First-principles data

Calculations on Al3AsPSb (P3m1) with LDA yield a Voigt–Reuss–Hill shear modulus of 37.50 GPa, a VRH Young's modulus of 95.52 GPa, an elastic stiffness c11 of 126.4 GPa, an elastic stiffness c12 of 44.10 GPa and an elastic stiffness c13 of 38.13 GPa. Calculations on O4RuTi (P-421m) (-0.5% uniaxial strain along [001]) with PBE yield an atomic volume of 10.6 Å^3/atom. Calculations on AlGaPAs (Fmm2) with r²SCAN (remark: doubtful: it includes the strain energy of another functional's geometry) yield an E_form of -0.58 eV/atom. Experimentally, unstrained Cu3Pd (Pm-3m) has a volume of 12.56 Å³/atom (diffraction). With PET-OMAD-S (machine-learned potential), we obtain for Cu3Au-type Cu3Pd (-1% biaxial strain in the (111) plane) an atomic volume of 12.1 Å^3/atom. Calculations on Pb6S3Se2Te (P2/m) (-3% uniaxial strain along [100], other dimensions held) with PBEsol yield a strain energy of 7.834 meV/atom and an axial stress under uniaxial loading (tensile positive) of -3.045 GPa. Calculations on MgZnSSe (P3m1) with PBE0@PBE yield a calculated Eg of 3.66 eV. Calculations on Pb2Se6SnZr (Cm) with LAK yield a calculated Eg of 1.25 eV. When GeSe (Pnma) is measured, the smallest direct gap is 1.15 eV (single crystal, room-temperature absorption). With PBEsol, we obtain for rhombohedral germanium(II) selenide (R3m) a calculated minimum direct band gap of 0.291 eV. Calculations on LaMnZn2 (P4/mmm) with SCAN yield a magnetization M of 0.89 μB/atom. Calculations on a sheet of WMoS2Se2 (+0.75% biaxial strain in its plane) with PBEsol yield a calculated minimum direct band gap of 1.429 eV. With PBE, we obtain for paraelectric lithium metaniobate (at 12 GPa) (remark: doubtful) a hole effective mass mh* harmonically averaged over directions of 0.812 mₑ. Calculations on F4MgN4Sc4Zn (F-43m) with PBEsol (remark: doubtful: it includes the strain energy of another functional's geometry) yield an E_form of -2.16 eV/atom.